| Compound | Symmetry | System | Functional | Remark | Result | experiment |
|---|---|---|---|---|---|---|
| Zn2GeS4 | I-42m, #121 | (101) slab | r2SCAN | - | adsorption energy of intact H2 (r²SCAN) -0.09 eV | - |
| Sc2Zn2In | P4/mbm, #127 | - | r2SCAN | - | computed band gap Eg 0.00 eV | - |
| NpH3CPO5 | P-1, #2 | - | HSE06 | - | computed min. direct gap 3.68 eV | - |
| Mg2VO3 | P-3m1, #164 | (10-12) slab | the study of adsorption in HSE06 (starting from r²SCAN's structures) | - | ΔE_H* (HSE06) 0.02 eV; H2O adsorption energy (HSE06) -0.55 eV; atomic hydrogen adsorption energy minus H2O adsorption energy with the HSE06 hybrid functional 0.58 eV | - |
| Ruddlesden-Popper SrHo2Al2O7 | - | - | r2SCAN | - | heat of formation -3.58 eV atom⁻¹ | - |
| Y2O2(SeO3) | P21/c | - | r2SCAN | - | B0 69 GPa | - |
| Ho2HgO4 | C2/m, #12 | - | r2SCAN | - | cell volume per atom 14.6 Å³ per atom | volume 14.80 Å³/atom (diffraction) |
| HfTi3C2 | P-3m1, #164 | (20-21) slab | r2SCAN | - | surface energy per unit area 2.10 J/m2 | - |
| Nd2TeS2 | P-3m1 | - | r²SCAN+rVV10 | 4f moments left out | magnetic moment 0.00 μ_B/atom | - |
| Zr2Ni3Ge4 | Cmce, #64 | - | r2SCAN | - | average energy of a set of vacancies 0.95 eV | - |
| BaCoSiO4 | P6_3, #173 | - | HSE06 | - | computed min. direct gap 4.44 eV | - |
| Cu2Ga2TeSe3 | C2, #5 | - | HSE06 | - | computed min. direct gap 1.33 eV; computed fundamental gap including spin–orbit effects 1.23 eV | - |
| Pd72CuSi23 | P1 | - | r2SCAN | - | cell volume per atom 14.5 Å³ per atom | - |
| ZrTaN | P4/nmm, #129 | neutral N vacancy | r2SCAN | - | net moment change per monovacancy (ΔM_vac) 0.00 μ_B | - |
| Sr2SnSe4 | Ama2, #40 | (110) slab | r²SCAN+rVV10 | - | surface energy per unit area 0.43 J/m2 | - |
| Zr3ON | C2/m | - | r2SCAN | - | B0 185 GPa | - |
| D022 TiAl3 | I4/mmm, #139 | - | RPA on RPBE's orbitals, for r²SCAN's lowest face | - | γ_RPA 1.66 J/m2 | - |
| Sr3Ga2O6 | R-3, #148 | (0001) slab | r2SCAN | - | surface energy per unit area 0.95 J/m2 | - |
| La2ZrO5 | Pnma | (210) surface | r²SCAN+rVV10 | - | valence band maximum below the vacuum level 5.99 eV | - |
| foordite SnNb2O6 | - | - | r2SCAN | - | electron polaron level below the CBM 0.91 eV; energy gain on self-trapping of an excess electron 0.18 eV; self-trapping energy EST of an electron polaron on a metal or metalloid atom 0.18 eV | - |
| BaPt | P6_3/mmc, #194 | (10-10) slab | the study of a molecule's splitting in DFT (r²SCAN, on a path from the gas that only a learned potential relaxed) | on (10−10) | activation barrier Ea for dissociative adsorption of H2S(g) calculated with the r2SCAN functional 0.00 eV | - |
| Sc3Ir2Ge3 | Cmcm, #63 | (170) slab | r2SCAN | - | E_vac − EF 3.73 eV | - |
| BiInS2 | P-1 | - | r2SCAN | - | magnetic moment 0.00 μ_B/atom | - |
| As2Te2S | R-3m, #166 | interstitial H | r²SCAN+rVV10, against HSE06's band edges | relaxed again to a volume 8% larger than its try's | ionisation energy of the defect's deepest level with respect to the closer band edge 0.17 eV; defect donor level below the conduction band edge 0.17 eV; acceptor charge transition level referenced to the VBM 0.84 eV; formation energy of H_i⁺ at the VBM 0.70 eV | - |